DFT results

According to r2SCAN meta-GGA, rhombohedral GaIn$_3$N$_5$Sc in R3m, rhombohedral (biaxially strained by -2.25% in the (0001) plane) has a V/N of 14 Å³/atom.

At the DFT (PBEsol) level, BeAg2TiSe4 in I-4 (at 3 GPa) shows a V/N of 22 Å³/atom.

According to vdW-DF, hexagonal AuLaSn in P6$_3$mc, hexagonal (biaxially strained by -2% in the (0001) plane) has a V/N of 28 Å³/atom.

According to r2SCAN+D3(BJ), rhombohedral Bi$_2$S$_3$ in R-3m, rhombohedral has a V/N of 26 Å³/atom. Measurements on Bi2S3 (Pnma) find a volume of 25.11 Å³/atom (diffraction).